Task: estimate the PBEsol result for NaAsCO [R3m, rhombohedral].
Answer: volume 30 A^3/atom

Task: estimate the PBEsol result for MoRuRhAl [P4mm].
Answer: bulk modulus 254 GPa

Experimentally, Cu (Fm-3m) has an electron–phonon coupling constant of 0.13 (tunnelling).
Task: estimate the r2SCAN result for fcc Cu.
Answer: electron-phonon coupling constant λ 0.125 and mean free path of electrons at room temperature 39.83 nm

Experimentally, CaSi (Cmcm) has a formation enthalpy of -99.21 kJ/mol (powder, 298 K, Knudsen effusion mass spectrometry and microbalance).
Task: estimate the PET-OMAD-S (machine-learned potential) result for CrB-type CaSi.
Answer: ΔE_f -0.6 eV atom⁻¹

Task: estimate the PBE+D4 result for CdCl2 [R-3m, rhombohedral].
Answer: lowest Γ-point phonon frequency excluding acoustic modes (imaginary reported as negative) 125.8 cm-1

Experiment gives GeO2 (P42/mnm) a bulk modulus of 250 GPa (rutile type).
Q: What does PET-OMAD-S (machine-learned potential) give for rutile GeO2 [P42/mnm]?
A: The bulk modulus is 228 GPa.

Task: estimate the PBE result for VWSi4 [P4/mmm, tetragonal].
Answer: mean density of states in a window of roughly ±0.2 eV centred on E_F 0.319 states/eV per atom

As measured, VC0.5 (alloy, orthorhombic, Pbcn) has a band gap of 0 eV (a metal, no gap).
Task: estimate the r2SCAN result for CV2 [P-3m1, trigonal].
Answer: calculated E_gap 0.0 eV

Q: What does PBEsol give for γ-TiCu [P4/nmm] (at 4.5 GPa)?
A: The volumetric strain is -2.838 %.

When FeSi (P213) at ambient pressure is measured, the shear modulus is 116.5 GPa (ultrasonic interferometry with synchrotron X-rays), the Young's modulus is 310 GPa, the C11 is 316.7 GPa (single crystal, 300 K), the C12 is 112.9 GPa (single crystal, 292.8 K, ultrasonic pulse-echo) and the C44 is 125.2 GPa (single crystal, 300 K).
Q: What does PET-OMAD-S (machine-learned potential) give for epsilon-FeSi [P2_13, cubic] (at 16 GPa)?
A: The Hill-averaged shear modulus G_H is 157.7 GPa, the aggregate Young's modulus Y (VRH) is 402.0 GPa, the elastic constant C11 is 498.3 GPa, the elastic constant C12 is 196.1 GPa, the elastic constant C44 is 162.3 GPa and the Poisson's ratio (Voigt–Reuss–Hill average) is 0.274.

Task: estimate the r2SCAN result for Hf3TiN4 [P-6m2, hexagonal].
Answer: volume 11 A^3/atom

Task: estimate the SevenNet-0 (machine-learned potential) result for NbSiC2 [P-4m2, tetragonal] (remark: without LO-TO splitting).
Answer: ω_max(Γ) 690 cm-1

Task: estimate the r2SCAN result for WV2 [Fd-3m, cubic].
Answer: lowest Γ-point phonon frequency excluding acoustic modes (imaginary reported as negative) 151.8 cm-1, electron-phonon coupling constant λ 0.316 and mean free path of electrons at room temperature 9.376 nm

In the lab, GaP (F-43m) shows a volume of 20.24 Å³/atom (diffraction).
Task: estimate the r2SCAN+D3(BJ) result for zincblende GaP [F-43m, cubic].
Answer: volume 20 A^3/atom

Q: What does PBE0@PBE give for NaTlO2 [R-3m, rhombohedral] ((0001)-plane biaxial strain: -2%)?
A: The calculated E_g^dir is 2.644 eV.

Q: What does LDA give for fcc Pt?
A: The mean density of states in a window of roughly ±0.2 eV centred on E_F is 1.737 states/eV per atom and the avg. Fermi velocity v_F is 4.408 10⁵ m/s.

As measured, La2O3 (Ia-3) at ambient pressure has a volume of 18.62 Å³/atom (diffraction).
Q: What does vdW-DF-cx give for hexagonal La2O3 [P-3m1, trigonal] (at 8 GPa)?
A: The volume is 15 A^3/atom.

Task: estimate the r2SCAN+SOC result for WSiAs [P4/nmm, tetragonal].
Answer: volume 15 A^3/atom

Experiment gives Ca3GeN (Pm-3m) a volume of 21.53 Å³/atom (diffraction).
Q: What does vdW-DF-C09 give for Ca3GeN [Pm-3m, cubic]?
A: The volume is 22 A^3/atom.

As measured, Lu (P63/mmc) has a shear modulus of 27.1 GPa, a Young's modulus of 68.6 GPa (hcp, 300 K), a C11 of 86.2 GPa (single crystal), a C12 of 32 GPa (hcp, single crystal, 300 K), a C13 of 28 GPa (hcp, single crystal, 300 K) and a C33 of 80.86 GPa (hcp, single crystal, 300 K, adiabatic).
Task: estimate the PET-OMat-S (machine-learned potential) result for Lu [P63/mmc].
Answer: Hill-averaged shear modulus G_H 25.65 GPa, aggregate Young's modulus Y (VRH) 63.25 GPa, elastic constant C11 73.55 GPa, elastic constant C12 21.13 GPa, elastic constant C13 23.76 GPa and elastic constant C33 71.03 GPa

Q: What does PBEsol give for zincblende ZnS [F-43m, cubic] ((001) in-plane biaxial strain of +2%, no out-of-plane cell relaxation)?
A: The mean NN distance is 2.348 Å, the distance from sulfur to the closest atom in its first coordination shell is 2.348 Å and the longest S bond length in the first coordination shell is 2.348 Å.

Task: estimate the PBEsol result for Sc2SN [P4/mmm] (remark: doubtful: the cell and its end members may not have kept one structure).
Answer: mixing energy relative to ScS and ScN in the Fm-3m structure 297.5 meV per atom

When LaB6 (Pm-3m) is measured, the volume is 10.26 Å³/atom (diffraction).
Task: estimate the PBE result for LaB6 [Pm-3m, cubic].
Answer: volume 10 A^3/atom

Task: estimate the PBEsol result for LaAuGe [P6_3mc, hexagonal] ((0001)-plane biaxial strain: -1.5%) (remark: doubtful).
Answer: ab-plane electron-phonon resistivity at room temperature 75.65 micro-ohm cm, 300 K lattice-scattering resistivity along c 238.6 micro-ohm cm, electron-phonon coupling constant λ 0.289 and mean free path of electrons at room temperature 9.393 nm

Q: What does PBEsol give for antifluorite Na2S (at 8 GPa) (remark: doubtful)?
A: The harmonic average of the effective mass of holes over crystal directions is 0.950 m₀.

Experimentally, unstrained SnS2 (2H (also labelled 1T), trigonal berndtite, P-3m1) has a C33 of 39 GPa (single crystal, 295 K, rho*v_L^2 from time-domain Brillouin scattering velocity).
Q: What does PBE+D3(BJ) give for 2H-SnS2 ((0001)-plane biaxial strain: -1%)?
A: The elastic constant C13 is 13.94 GPa, the elastic constant C33 is 31.53 GPa, the elastic constant C44 is 10.42 GPa and the Poisson's ratio (Voigt–Reuss–Hill average) is 0.243.

Task: estimate the PBEsol result for MgZnSe2 [P3m1, trigonal].
Answer: calculated E_g^dir 1.571 eV

Task: estimate the rSCAN result for BeZnS2 [P3m1, trigonal] (-1% axial strain in the [0001] direction).
Answer: volume 17 A^3/atom

In the lab, YNi2 (Fd-3m) shows a volume of 15.36 Å³/atom (diffraction).
Q: What does PET-OMAD-S (machine-learned potential) give for YNi2 [Fd-3m, cubic]?
A: The volume is 15 A^3/atom.

In experiments on Li2AuGe (F-43m), the volume is 14.68 Å³/atom (diffraction).
Q: What does r2SCAN give for Li2AuGe [F-43m, cubic]?
A: The volume is 15 A^3/atom.

Q: What does PBEsol give for PtCu [P-6m2, hexagonal]?
A: The resistivity ρ at 300 K is 4 micro-ohm cm.

Q: What does PBEsol give for antifluorite Na2Te ((001)-plane biaxial strain: -0.8%)?
A: The electron effective mass is 0.21 m₀.